Computed values

We ran QSGW with the vertex on BaZnS2 [Pnma] and found that its band gap by QSGW with the vertex is 3.77 eV and its least direct gap by QSGW with the vertex is 3.77 eV.
We ran QSGW with the vertex on zircon-type scandium(III) phosphate [I4₁/amd] and found that its band gap by QSGW with the vertex is 8.85 eV and its least direct gap by QSGW with the vertex is 9.16 eV. Experimentally, it has an optical gap of 7.5 eV (powder, exciton peak in VUV luminescence excitation spectrum).
When spinel zinc gallium oxide [Fd3̄m] is calculated with QSGW with the vertex, the band gap by QSGW with the vertex is 5.96 eV and the least direct gap by QSGW with the vertex is 6.17 eV.